Simulation summary

| compound | symmetry | system | theory | remark | result | measured |
|---|---|---|---|---|---|---|
| K2PdF6 | P-3m1, trigonal | neutral potassium vacancy defect (VK), periodic cell with 27 atoms | MGGAC | - | computed max. energy gap near EF 2.834 eV; computed gap between the highest occupied and lowest unoccupied levels 0.000 eV | - |
| SrCoRuGe2 | I-4m2, tetragonal | neutral cobalt vacancy defect (VCo), 25-atom cell, chemical potentials of the pure elements | MACE-MPA-0 (machine-learned potential) | - | formation energy E_f 1.05 eV | - |
| In3GaP4 | I-42m, tetragonal | (100) surface, 11.5 Å thick | LDA | - | computed electronic band gap 1.20 eV | In0.75Ga0.25P (P63mc): band gap = 1.6 eV (nanostructure, 10 K, photoluminescence assigned to band-to-band emission) |
| Ta5B2Si | Fmmm | - | r2SCAN | - | a-axis length 8.787 Å; length of lattice vector b 8.791 Å; unit-cell parameter c 11.55 Å | - |
| CsRbSn2O3 | R-3m, rhombohedral | neutral rubidium vacancy defect (VRb), 28-atom cell, chemical potentials of the pure elements | r2SCAN+D3(BJ) | - | formation energy E_f 3.06 eV | - |
| GeTe2 | - | (001) film, about 12 Å thick | HSE06 | doubtful: this k-mesh is coarse for a metal | electron affinity (EA) 4.78 eV | - |
| Ag | - | (311) surface, 7.3 Å thick | LDA | - | density of electronic states g(E) within roughly 0.2 eV on either side of the Fermi level 0.268 states/eV per atom | - |
| hcp Hf | P6_3/mmc, hexagonal | (0001) surface, 15.0 Å thick | r2SCAN | - | density of electronic states g(E) within roughly 0.2 eV on either side of the Fermi level 1.009 states/eV per atom | - |
| CsK2OsO4 | I-4m2, tetragonal | - | PBEsol | - | density of electronic states g(E) within roughly 0.2 eV on either side of the Fermi level 0.673 states/eV per atom; electron spin polarization in an energy window around EF 99.21 %; Voigt–Reuss–Hill shear modulus 16.49 GPa; Young's modulus (Voigt–Reuss–Hill average) 42.84 GPa; C11 74.93 GPa; C12 38.30 GPa | - |
| shandite Co3Sn2Se2 | R-3m, rhombohedral | neutral cobalt vacancy defect (VCo), periodic cell with 28 atoms | r2SCAN+rVV10 | - | density of electronic states g(E) within roughly 0.4 eV on either side of the Fermi level 0.399 states/eV per atom; electron spin polarization in an energy window around EF -17.84 %; largest local magnetic moment (spin contribution) 1.534 Bohr magnetons | - |
| In5Ga2P4As3 | Cm | S substituting for P (site 3 of 4), 1 in 12 | r2SCAN | doubtful | substitution energy 0.08 eV | - |
| InB4P5 | Cm, monoclinic | neutral indium antisite on the phosphorus site (InP) (next to 3 B), periodic cell with 30 atoms | r2SCAN | - | mean outward relaxation of the nearest neighbours around the defect 0.280 Å; greatest distance moved by any host atom 0.330 Å | - |